Calculated properties

We ran PET-OMAD-S (machine-learned potential) on ZrAl2Ga (P4/mmm, no. 123) (remark: without LO-TO splitting) and found that its top zone-centre optical mode is 309 cm^-1.

When cinnabar-type cadmium telluride (uniaxial strain ε = -0.5% along [1-100]) is calculated with DFT (LDA) (remark: without LO-TO splitting), the top zone-centre optical mode is 189 cm^-1. Measurements on unstrained CdTe (F-43m) find a highest zone-centre phonon of 141 cm⁻¹ (Raman scattering).

We ran DFT-PBEsol on Cd2TiSe2S2 (Fmm2, no. 42) (remark: without LO-TO splitting) and found that its top zone-centre optical mode is 417 cm^-1.

We ran PBEsol+D3(BJ) on H5NBr2 (Imm2) (on the lattice of H5NCl2) (remark: without LO-TO splitting) and found that its top zone-centre optical mode is 3108 cm^-1.

When zinc-blende mercuric sulfide (shear strain of +2.4% between the [110] and [001] directions) is calculated with DFT-r2SCAN (remark: without LO-TO splitting), the top zone-centre optical mode is 159 cm^-1. In the lab, HgS (F-43m) shows a highest zone-centre phonon of 177 cm⁻¹ (film, optical spectra).

We ran DFT-PBEsol on WNb3C3 (R3m) (remark: without LO-TO splitting) and found that its top zone-centre optical mode is 684 cm^-1.

When RbKCd2P2 (P-3m1, no. 164) is calculated with DFT-PBEsol (remark: without LO-TO splitting), the top zone-centre optical mode is 277 cm^-1.

We ran DFT-PBEsol on SrSnF6 (P312, no. 149) (shear strain of +3.6% between the [11-20] and [1-100] directions) (remark: without LO-TO splitting) and found that its top zone-centre optical mode is 570 cm^-1.

We ran DFT-PBEsol on In2AlBAs4 (Amm2) (at 3 GPa) (remark: without LO-TO splitting) and found that its top zone-centre optical mode is 554 cm^-1.

We ran PET-MAD-S 1.6 (machine-learned potential) on cubic boron arsenide (uniaxial strain ε = +3% along [001]) (remark: without LO-TO splitting) and found that its top zone-centre optical mode is 664 cm^-1. Experimentally, unstrained BAs (zinc blende, F-43m) has a highest zone-centre phonon of 697.7 cm⁻¹ (single crystal, Raman spectroscopy).

When Sn2TiS3Se3 (P3m1, no. 156) (P = 2 GPa) is calculated with r2SCAN+rVV10 (remark: without LO-TO splitting), the top zone-centre optical mode is 355 cm^-1.

We ran DFT-PBEsol on LiRhF6 (R-3, no. 148) (remark: without LO-TO splitting) and found that its top zone-centre optical mode is 633 cm^-1.